La3PdCu5 in P-62m | r²SCAN | volume: 20.3 Å³ per atom
HfTi4N4 in I4/m, No. 87 | r²SCAN | volume: 10.9 Å³ per atom
1T-Nb2CS2 in P-3m1, No. 164 | r²SCAN+rVV10 | volume: 16.1 Å³ per atom [lab value: volume 15.82 Å³/atom (diffraction)]
Sn3S4 in C2/m | HSE06+D3 | volume: 23.1 Å³ per atom
ordered Hg0.4Cd0.4Zn0.2Se in I-4m2, No. 119 | HSEsol | volume: 26.9 Å³ per atom
CdAlSbS in P3m1, No. 156 | r²SCAN | volume: 27.3 Å³ per atom
MgGeBr4 in R-3m, No. 166 | r²SCAN+rVV10 | volume: 27.8 Å³ per atom
KPrPdO3 in C2/m, No. 12 | r²SCAN | volume: 15.8 Å³ per atom [lab value: volume 15.59 Å³/atom (294 K, diffraction)]
CoNiAs in P-62m, No. 189 | r²SCAN | volume: 11.9 Å³ per atom
SrScNi in Cmcm, No. 63 | r²SCAN | volume: 27.0 Å³ per atom
Hg8Tl in I4/mmm, No. 139 | r²SCAN+rVV10 | volume: 25.6 Å³ per atom
Cs2SiSe4 in C2/m, No. 12 | r²SCAN+rVV10 | volume: 35.0 Å³ per atom [lab value: volume 35.12 Å³/atom (298 K, diffraction)]